r2SCAN gives Nb2CN (C2/m) an atomic volume of 11 Å^3/atom.
PBE gives aluminum nitride (under biaxial strain of -0.5% in the (0001) plane) an atomic volume of 11 Å^3/atom. Experimentally, unstrained AlN (P63mc) has a volume of 10.43 Å³/atom (diffraction).